Task: estimate the DFT (PBE) result for ordered MoSe₁.₅Te₀.₅ (P3m1, No. 156).
Answer: directional harmonic mean hole mass ⟨1/m_h*⟩⁻¹ 1.196 m_0

Q: What does DFT (PBE) give for ScInO3 (R32) (on the lattice of ScGaO3)?
A: The theoretical lowest direct band-gap energy E_dir is 3.925 eV.

Q: What does r2SCAN meta-GGA give for FeAl (Pm-3m)?
A: The D(E) averaged from about 0.2 eV below to about 0.2 eV above E_F is 1.313 states/eV per atom, the electron spin polarization in an energy window around E_F is -76.38 % and the maximum local spin moment is 2.215 Bohr magnetons.
Experimentally, FeAl (Pm-3m) has an ordered moment of 0 μB (for Fe).

Q: What does DFT (PBEsol) give for Ti₅Sn₃ (P6₃/mcm, No. 193)?
A: The D(E) averaged from about 0.4 eV below to about 0.4 eV above E_F is 0.902 states/eV per atom.

Q: What does DFT (PBEsol) give for AlBN2 (P3m1) (+2.4% uniaxial strain along [0001], other dimensions held)?
A: The static dielectric constant κ is 11.

Task: estimate the r2SCAN meta-GGA result for Hf3Co3Ge2Si (P-6) (remark: doubtful).
Answer: maximum local spin moment 0.521 Bohr magnetons

Task: estimate the SevenNet-0 (machine-learned potential) result for EuPdPtAs₂ (P4/nmm, No. 129) (-1.5% biaxial strain in the (001) plane).
Answer: total energy per atom referenced to zero strain 1.817 meV atom⁻¹ and ⟨σ_∥⟩ (tension positive) -1.017 GPa

Task: estimate the DFT (PBEsol) result for a 2D form of TaWMoS₆ (+1.2% biaxial strain in its plane) (remark: without LO-TO splitting).
Answer: top zone-centre optical mode 414 cm-1

Q: What does PBE+D3(BJ) give for CdCl2 (P-4m2)?
A: The formation energy per atom is -1.1 eV per atom.
In experiments on CdCl2 (C19, R-3m), the formation enthalpy is -391.5 kJ/mol (298.15 K).

Task: estimate the r2SCAN meta-GGA result for Ba₂SrV₂O₈ (R3m, No. 160).
Answer: maximum local spin moment 0.000 Bohr magnetons

Q: What does DFT (PBEsol) give for AgSn (P3m1, No. 156)?
A: The cell volume per atom is 21 Å^3/atom.

Q: What does PBE+D3 give for ordered LiZn₀.₂₅Cd₀.₇₅As (P-43m, No. 215) (at 6 GPa)?
A: The cell volume per atom is 18 Å^3/atom.